- Sr₂PF (Pmmn, #59): r2SCAN shear modulus 26 GPa, Young's modulus 67 GPa
- AlFeSc (Amm2, #38): r2SCAN volume 16.2 Å³/atom
- Heusler GaMnCo₂: PBEsol+DMFT at 600 K with a fixed double counting, paramagnetic paramagnet's gap by DMFT 0.0 eV, largest instantaneous local moment along one axis by DMFT 3.50 μB, paramagnet's largest lasting local moment along one axis by DMFT 3.29 μB; vs experimental value: band gap 0 eV (a metal, no gap)
- Cd₂TeS (P4̄m2, #115): HSE06+D3 theoretical least direct gap 1.44 eV, theoretical band gap with spin-orbit coupling 1.21 eV, density 5.56 g/cm³, energy above competing phases 38 meV/atom